K2AuP (Cmcm): calculated and measured properties

Volume: calculated: WC 27.41 Å³/atom; r²SCAN 28.01 Å³/atom; PBE+D3 27.92 Å³/atom; DFT-LDA 25.66 Å³/atom; PBEsol+D3(BJ) 25.31 Å³/atom; GGA-PBE 29.13 Å³/atom; PET-MAD-S 1.6+D3(BJ) (machine-learned potential) 26.86 Å³/atom; HSE 28.69 Å³/atom; r2SCAN+rVV10 27.23 Å³/atom; PBE+D3(BJ) 26.7 Å³/atom; GGA-PBEsol 27.31 Å³/atom; rSCAN 27.98 Å³/atom; PET-OMAD-S (machine-learned potential) 27.21 Å³/atom | lab: 27.90 Å³/atom (diffraction)